Computed values

[HSE06+D3] Na2HfCl6 (sodium hexachlorohafnate) in R-3, #148: magnetic moment = 0.00 μB per atom
[r2SCAN] LuSnSbO6 in P312: magnetic moment = 0.00 μB per atom
[HSE06] calcite-type vanadium(III) borate in R-3c, #167: magnetic moment = 0.40 μB per atom; vs lab value: saturation moment per atom 0.362 μB (single crystal, static magnetisation)
[r2SCAN] Tm9Fe10Ge10 in Immm, #71 (remark: 4f moments left out): magnetic moment = 0.00 μB per atom
[r2SCAN] Sr16Al24O49Se3 in F-43m, #216: magnetic moment = 0.00 μB per atom
[r2SCAN] La12Ni6Zn in Im-3, #204: magnetic moment = 0.00 μB per atom
[r2SCAN+U] Cu16Cd7CrO32 in I-4, #82 (remark: the magnetic order is undecided): magnetic moment = 0.07 μB per atom
[r2SCANh] Sr20Au7InO32 in I-42m, #121: magnetic moment = 0.00 μB per atom
[r2SCAN] SrAgGe2 in Pnma: magnetic moment = 0.00 μB per atom
[HSE06] TiSn7O16 in Immm, #71: magnetic moment = 0.00 μB per atom
[r2SCAN+rVV10] KIn2Sb2 in C2/m, #12: magnetic moment = 0.00 μB per atom
[r2SCAN] Na5H13C4P2O16 in C2/c, #15: magnetic moment = 0.00 μB per atom